Simulation summary

LaYSc<sub>2</sub>In<sub>2</sub>N<sub>6</sub> in C2, no. 5, at 2 GPa by PBE → cell parameter a 5.885 angstrom, b lattice parameter 10.07 angstrom, c-axis length 5.871 angstrom, calculated density 6.404 g/cm3, average nearest-neighbor distance ⟨d<sub>NN</sub>⟩ 2.283 angstrom, mean bond length between the La site and its 4 nearest neighbours 2.479 angstrom
LaTaP2Cl2 in R-3m, at 4 GPa by PBE → cell parameter a 4.695 angstrom, c-axis length 20.62 angstrom, calculated density 5.728 g/cm3, average nearest-neighbor distance ⟨d<sub>NN</sub>⟩ 2.576 angstrom, shortest bond length from La to its first coordination sphere 2.916 angstrom, maximum first-shell bond length around lanthanum 3.136 angstrom
copper zinc tin oxide (Cu<sub>2</sub>ZnSnO<sub>4</sub>) in P-3m1, no. 164, at 8 GPa by LDA → cell parameter a 3.107 angstrom, c-axis length 11.36 angstrom, calculated density 6.561 g/cm3, average nearest-neighbor distance ⟨d<sub>NN</sub>⟩ 1.846 angstrom, shortest bond length from Sn to its first coordination sphere 2.125 angstrom, maximum first-shell bond length around tin 2.125 angstrom
intermetallic LiRuGa<sub>2</sub> in Fm-3m, no. 225 by PBE → cell parameter a 6.068 angstrom, calculated density 7.358 g/cm3, average nearest-neighbor distance ⟨d<sub>NN</sub>⟩ 2.627 angstrom [observed: a = 6.077 Å (diffraction)]
epsilon-InSe, +2% biaxial strain in the (0001) plane by PBE+D3(BJ) → cell parameter a 4.105 angstrom, c-axis length 16.28 angstrom, calculated density 5.420 g/cm3, average nearest-neighbor distance ⟨d<sub>NN</sub>⟩ 2.673 angstrom, shortest bond length from In to its first coordination sphere 2.673 angstrom, maximum first-shell bond length around indium 2.788 angstrom [observed: unstrained InSe (P-6m2): a = 4.005, c = 16.64 Å (X-ray diffraction); unstrained InSe (phase not stated): density = 5.55 g/cm³]
Mg<sub>2</sub>Cd<sub>2</sub>SeTe<sub>3</sub> in Cm, no. 8 by r2SCAN → cell parameter a 16.70 angstrom, b lattice parameter 4.522 angstrom, c-axis length 7.814 angstrom, calculated density 4.675 g/cm3, average nearest-neighbor distance ⟨d<sub>NN</sub>⟩ 2.716 angstrom, β angle of the conventional unit cell 117.8 degrees
indium gallium aluminum antimonide (In<sub>4</sub>GaAlSb<sub>6</sub>) in Pm, no. 6 by r2SCAN → cell parameter a 7.870 angstrom, b lattice parameter 4.539 angstrom, c-axis length 11.12 angstrom, calculated density 5.375 g/cm3, average nearest-neighbor distance ⟨d<sub>NN</sub>⟩ 2.741 angstrom, β angle of the conventional unit cell 90.10 degrees
manganese sulfide (MnS<sub>2</sub>) in Pa-3, no. 205, no spin by PBEsol → cell parameter a 5.419 angstrom, calculated density 4.968 g/cm3, average nearest-neighbor distance ⟨d<sub>NN</sub>⟩ 2.252 angstrom [observed: MnS2 (hauerite, Pa-3): density = 3.46 g/cm³ (specific gravity)]
Sr2TiNbO6 in P4/mmm by PBE → cell parameter a 4.004 angstrom, c-axis length 8.013 angstrom, calculated density 5.324 g/cm3, average nearest-neighbor distance ⟨d<sub>NN</sub>⟩ 2.147 angstrom, shortest bond length from Sr to its first coordination sphere 2.739 angstrom, maximum first-shell bond length around strontium 2.929 angstrom
ZrMoN2 in P-6m2, -1.5% biaxial strain in the (0001) plane by PBEsol → cell parameter a 2.892 angstrom, c-axis length 5.861 angstrom, calculated density 8.414 g/cm3, average nearest-neighbor distance ⟨d<sub>NN</sub>⟩ 2.176 angstrom, shortest bond length from Mo to its first coordination sphere 2.128 angstrom, maximum first-shell bond length around molybdenum 2.128 angstrom
TiHf<sub>3</sub>C<sub>3</sub>N in R3m, no. 160 by PBE → cell parameter a 3.228 angstrom, c-axis length 31.38 angstrom, calculated density 11.14 g/cm3, average nearest-neighbor distance ⟨d<sub>NN</sub>⟩ 2.249 angstrom, shortest bond length from Ti to its first coordination sphere 2.215 angstrom, maximum first-shell bond length around titanium 2.258 angstrom
hafnium titanium nitride (HfTi<sub>4</sub>N<sub>5</sub>) in Immm, no. 71 by PBE → cell parameter a 3.054 angstrom, b lattice parameter 4.322 angstrom, c-axis length 15.27 angstrom, calculated density 7.251 g/cm3, average nearest-neighbor distance ⟨d<sub>NN</sub>⟩ 2.132 angstrom, shortest bond length from Hf to its first coordination sphere 2.161 angstrom
HfCl4 in P2/c by PBE+D3(BJ) → cell parameter a 6.323 angstrom, b lattice parameter 7.393 angstrom, c-axis length 6.191 angstrom, calculated density 3.878 g/cm3, average nearest-neighbor distance ⟨d<sub>NN</sub>⟩ 2.385 angstrom, β angle of the conventional unit cell 108.6 degrees [observed: a = 6.327, b = 7.377, c = 6.2 Å (diffraction, on the paper's own axes), density = 3.9 g/cm³]
natisite-type Li<sub>2</sub>TiSiO<sub>5</sub>, +1.5% biaxial strain in the (001) plane by PBEsol → cell parameter a 6.530 angstrom, c-axis length 4.290 angstrom, calculated density 3.083 g/cm3, average nearest-neighbor distance ⟨d<sub>NN</sub>⟩ 1.749 angstrom, shortest bond length from Si to its first coordination sphere 1.644 angstrom, maximum first-shell bond length around silicon 1.644 angstrom [observed: unstrained Li2TiSiO5 (P4/nmm): a = 6.438, c = 4.4 Å (X-ray powder diffraction)]
lanthanum nickel oxide (La<sub>2</sub>NiO<sub>4</sub>) in Fmmm, no. 69 by PBE → cell parameter a 5.498 angstrom, b lattice parameter 5.501 angstrom, c-axis length 12.55 angstrom, calculated density 7.010 g/cm3, average nearest-neighbor distance ⟨d<sub>NN</sub>⟩ 2.138 angstrom [observed: density = 7.02 g/cm³ (powder, 298 K, from literature cell parameters, X-ray density)]
CdZn<sub>3</sub>S<sub>2</sub>Te<sub>2</sub> in Cmm2, no. 35 by r2SCAN → cell parameter a 8.281 angstrom, b lattice parameter 8.372 angstrom, c-axis length 5.832 angstrom, calculated density 5.157 g/cm3, average nearest-neighbor distance ⟨d<sub>NN</sub>⟩ 2.470 angstrom, shortest bond length from Cd to its first coordination sphere 2.569 angstrom
cadmium zinc fluoride (CdZnF<sub>4</sub>) in Cmmm, no. 65, at 6 GPa by PBEsol → cell parameter a 6.816 angstrom, b lattice parameter 6.842 angstrom, c-axis length 3.268 angstrom, calculated density 5.531 g/cm3, average nearest-neighbor distance ⟨d<sub>NN</sub>⟩ 2.022 angstrom, shortest bond length from F to its first coordination sphere 1.950 angstrom
intermetallic Sc<sub>4</sub>Ir<sub>7</sub>Co in C2/m, no. 12, +0.8% uniaxial strain along [001] by PBEsol → cell parameter a 8.765 angstrom, b lattice parameter 5.170 angstrom, c-axis length 9.046 angstrom, calculated density 13.72 g/cm3, average nearest-neighbor distance ⟨d<sub>NN</sub>⟩ 2.656 angstrom, shortest bond length from Sc to its first coordination sphere 2.928 angstrom
cobalt nickel silicide (Co<sub>2</sub>NiSi<sub>6</sub>) in I4/mmm, no. 139 by PBE → cell parameter a 3.799 angstrom, c-axis length 16.14 angstrom, calculated density 4.921 g/cm3, average nearest-neighbor distance ⟨d<sub>NN</sub>⟩ 2.314 angstrom, shortest bond length from Si to its first coordination sphere 2.301 angstrom, maximum first-shell bond length around silicon 2.346 angstrom
TaSiC2 in R3m by PBE → cell parameter a 3.214 angstrom, c-axis length 16.70 angstrom, calculated density 7.773 g/cm3, average nearest-neighbor distance ⟨d<sub>NN</sub>⟩ 1.971 angstrom
TaNbCN in Cm, no. 8, Cm order with 75% unlike pairs by PBE → cell parameter a 7.741 angstrom, b lattice parameter 3.007 angstrom, c-axis length 5.203 angstrom, calculated density 11.07 g/cm3, average nearest-neighbor distance ⟨d<sub>NN</sub>⟩ 2.232 angstrom
intermetallic RuSn<sub>2</sub> in I4/mcm, no. 140, at 10 GPa by r2SCAN → cell parameter a 6.256 angstrom, c-axis length 5.646 angstrom, calculated density 10.18 g/cm3, average nearest-neighbor distance ⟨d<sub>NN</sub>⟩ 2.737 angstrom, shortest bond length from Ru to its first coordination sphere 2.737 angstrom, maximum first-shell bond length around ruthenium 2.823 angstrom [observed: RuSn2 (I4/mcm) at ambient pressure: a = 6.389, c = 5.693 Å (diffraction)]
vanadium gold tin silicide (V<sub>4</sub>Au<sub>2</sub>Sn<sub>2</sub>Si<sub>5</sub>) in C2/m, no. 12 by PBE → cell parameter a 13.60 angstrom, b lattice parameter 3.540 angstrom, c-axis length 10.61 angstrom, β angle of the conventional unit cell 119.9 degrees
ZrMo2O8 in C2/c, -1.5% biaxial strain in the (010) plane by PBE → cell parameter a 11.26 angstrom, b lattice parameter 8.277 angstrom, c-axis length 7.443 angstrom, calculated density 4.660 g/cm3, average nearest-neighbor distance ⟨d<sub>NN</sub>⟩ 1.832 angstrom, shortest bond length from O to its first coordination sphere 1.679 angstrom [observed: ZrMo2O8 (C2/c): a = 11.424, b = 7.93, c = 7.461 Å (single crystal, 293 K, single-crystal X-ray diffraction, on the paper's own axes); unstrained ZrMo2O8 (monoclinic, C2/c): density = 4.771 g/cm³ (powder, X-ray density, X-ray diffraction)]